Simulation summary

Within HSE12s, the (100) face of tetragonal TiW2 (space group I4/mmm, tetragonal) (slab thickness = 11.0 Å) (remark: doubtful: it includes the strain energy of another functional's geometry) is found to have a surface energy of 3.38 J/m².
A (100) film of HfNbAg (about 8 Å thick, with Au for the outermost Ag) was studied in HSE06, where its calculated bandgap energy equals 0.00 eV.
Within PBEsol, the (010) face of monoclinic CoFe2Se4 (space group C2/m, monoclinic) (slab thickness = 3.5 Å) (remark: doubtful) is found to have a magnetization M of 0.35 μB/atom.
A substitutional Lu impurity at the Bi site in skippenite (Bi2Se2Te) (space group R-3m, rhombohedral) (1/14 substitution) was studied in rVV10, where its calculated largest energy gap near the Fermi level equals 0.730 eV and its calculated HOMO-LUMO gap equals 0.730 eV. In experiments on undoped Bi2Se2Te (alloy, R-3m), the band gap is 0.25 eV (ARPES at 10-80 K).